First-principles data

Calculations on Mo₂SeTe₃ (P3m1, No. 156) with optB88-vdW yield a calculated direct band gap of 0.790 eV.
Calculations on Ba2InSbSe5 (Cmc21) (+1.5% uniaxial strain along [001]) with revPBE+D3 yield a calculated direct band gap of 1.319 eV.
Calculations on CaKCO₃F (P-6m2, No. 187) with GW (G0W0 from PBE) yield a calculated direct band gap of 6.883 eV.
Experiment gives GaAs (sphalerite, F-43m) at ambient pressure a band gap of 1.43 eV (at Γ). Calculations on wurtzite GaAs (P6₃mc, No. 186) (at 0.5 gigapascals) with PBE0 yield a calculated direct band gap of 1.499 eV.
In the lab, MgZnO2 (alloy, P63mc) shows a band gap of 4.5 eV (film). Calculations on MgZnO2 (Cmmm) (started as Cmmm (form 1)) with HSE06@PBE yield a calculated direct band gap of 3.891 eV.
With HSE06@PBE, we obtain for SnGeSi4N8 (Pm) (+2.4% biaxial strain in the (001) plane) a calculated direct band gap of 3.996 eV.
With PBE0@PBE, we obtain for HfY₂SiO₇ (Cm, No. 8) (under uniaxial strain of +1% in the [001] direction, other dimensions fixed) a calculated direct band gap of 7.333 eV.
With HSE06@PBE, we obtain for MgBaNa₂P₂O₈ (P-3m1, No. 164) a calculated direct band gap of 6.894 eV.
With PBE0@PBE, we obtain for Al₃Ga₅S₈ (P3m1, No. 156) a calculated direct band gap of 3.605 eV.
Measurements on TiCaO3 (orthorhombic perovskite, Pnma) find a smallest direct gap of 3.5 eV (Gamma-Gamma, approximate). Calculations on cubic perovskite TiCaO₃ with PBEsol yield a calculated direct band gap of 2.335 eV.
Measurements on SiC (3C, F-43m) find a smallest direct gap of 5.8 eV (X5v-X1c critical point transition, assigned with band calculation, reflectivity). Calculations on moissanite-6H (SiC) (initially P63mc, polymorph 2) with HSE06 yield a calculated direct band gap of 4.215 eV.
With WC, we obtain for Al₂PSb (R3m, No. 160) (ε_[0001] = -2%, uniaxial) a calculated direct band gap of 0.332 eV.